Simulation summary

KLaZr2O6 (P4/mmm, No. 123)
functional: HSE06@PBE
computed direct gap Eg,dir: 5.138 eV

AlVO4 (I-4m2), +1% biaxial strain in the (100) plane, other dimensions held
functional: PW91
computed direct gap Eg,dir: 0.764 eV

Sr2ScNbO6 (P4/mmm, No. 123)
functional: mBJ
computed direct gap Eg,dir: 1.805 eV

germanium monoselenide (GeSe), 2D form, at the lattice parameters of GeS
functional: rev-vdW-DF2
computed direct gap Eg,dir: 1.122 eV

Hf2S3Se, 2D form
functional: HSE06@PBE
computed direct gap Eg,dir: 1.722 eV

InAlO3 (R3c, No. 161)
functional: PBE+D3
computed direct gap Eg,dir: 2.289 eV

sillimanite (Al2SiO5) (Pnma, No. 62)
functional: HSE06@PBE
computed direct gap Eg,dir: 6.942 eV
expt.: band gap 9.1 eV (single crystal, XPS valence edge plus core-level electron energy loss onset)

InAlN2 (P3m1, No. 156), (0001) biaxial strain, ε = +0.5%
functional: rSCAN
computed direct gap Eg,dir: 1.389 eV
expt.: Al0.5In0.5N (alloy, wurtzite, P63mc): optical gap 2.56 eV (film, sputtered on sapphire, degenerate n-type 10^20-10^21 cm-3, Burstein-Moss shifted)

zirconium oxide (ZrO2) (P42/nmc, No. 137), +1% uniaxial strain parallel to [110]
functional: PBE0
computed direct gap Eg,dir: 6.501 eV
expt.: ZrO2 (tetragonal, P42/nmc): smallest direct gap 5.87 eV (film, nanostructure, 5 nm layers in Al2O3 nanolaminate, Al2O3 absorption subtracted, optical transmission and reflection)

alpha-hafnium nitride bromide
functional: PBE0@PBE
computed direct gap Eg,dir: 3.979 eV

BaCd2PAs (P4mm, No. 99)
functional: HSE06 hybrid DFT
computed direct gap Eg,dir: 1.122 eV

Sb4Se3Te3 (Pm, No. 6), -2% uniaxial strain parallel to [100]
functional: GLLB-SC
computed direct gap Eg,dir: 0.804 eV

SnGeSb4Te8, 2D form
functional: HSE03
computed direct gap Eg,dir: 0.924 eV

tritantalum pentanitride (Ta3N5) (Imm2, No. 44)
functional: r2SCAN meta-GGA
computed direct gap Eg,dir: 1.766 eV

TiMoN2F4 (Amm2, No. 38)
functional: PW91
computed direct gap Eg,dir: 1.694 eV

cubic perovskite magnesium metastannate
functional: HSE06@PBE
computed direct gap Eg,dir: 3.499 eV

GaB5N6 (P-62m, No. 189), (11-20) biaxial strain, ε = -2.4%
functional: HSE06@PBE
computed direct gap Eg,dir: 5.285 eV

GeSc2S2Te2 (I-4m2, No. 119)
functional: DFT (PBEsol)
remark: doubtful: the gap is so narrow that the bands may be crossed or inverted
computed direct gap Eg,dir: 0.453 eV

Ga5AlP6 (R3)
functional: HSE06@PBE
computed direct gap Eg,dir: 2.275 eV

WMoS2Se2 (P-6m2, No. 187), 8 GPa
functional: LDA (VWN)
computed direct gap Eg,dir: 1.009 eV
expt.: WMoS2Se2 (alloy, P63/mmc): optical gap 1.74 eV (nanostructure, UV-Vis absorbance)

CaPbTi2O6 (P4/mmm, No. 123), 8 GPa
functional: RPBE
computed direct gap Eg,dir: 2.220 eV

scandium orthoaluminate (ScAlO3) (R-3c, No. 167), 10 GPa
functional: DFT-LDA
computed direct gap Eg,dir: 4.038 eV

indium(II) telluride (InTe) (P63/mmc, No. 194), (0001) biaxial strain, ε = -2.4%
functional: PBE+D3(BJ)
computed direct gap Eg,dir: 0.725 eV
expt.: InTe (P63/mmc): band gap 2.1 eV (film, 1 layer, scanning tunnelling spectroscopy)

LaBiAl2O6 (P4/mmm, No. 123)
functional: WC
computed direct gap Eg,dir: 3.083 eV

corundum-type gallia, (0001) biaxial strain, ε = -1.2%
functional: HSE06@PBE
computed direct gap Eg,dir: 4.900 eV
expt.: unstrained Ga2O3 (α (corundum), R-3c): smallest direct gap 5.3 eV

tetragonal BaTiO3 (P4mm), +2.4% biaxial strain in the (110) plane
functional: HSE06 hybrid DFT
computed direct gap Eg,dir: 3.706 eV
expt.: unstrained BaTiO3 (P4mm): smallest direct gap 3.05 eV (298 K, optical absorption)

PbSnO2, 2D form, uniaxial strain εyy = +2%, y in-plane and ⊥ shortest lattice vector
functional: HSE06 hybrid DFT
computed direct gap Eg,dir: 3.359 eV

TaOBr3 (C2/m)
functional: HSE06 hybrid DFT
computed direct gap Eg,dir: 2.918 eV

ruthenium disulphide (RuS2) (Pnnm, No. 58)
functional: GW (G0W0@PBE)
computed direct gap Eg,dir: 1.562 eV
expt.: RuS2 (Pa-3): smallest direct gap 1.85 eV

MgZn3O4 (Amm2, No. 38)
functional: GW (G0W0@PBE)
computed direct gap Eg,dir: 2.798 eV
expt.: Mg0.25Zn0.75O (alloy, wurtzite, P63mc): band gap 3.8 eV (film, 300 K, optical absorption)

SnGeO2 (Cm, No. 8)
functional: mBJ
computed direct gap Eg,dir: 2.541 eV

La2BiAlO6 (P-6m2)
functional: AM05
computed direct gap Eg,dir: 2.834 eV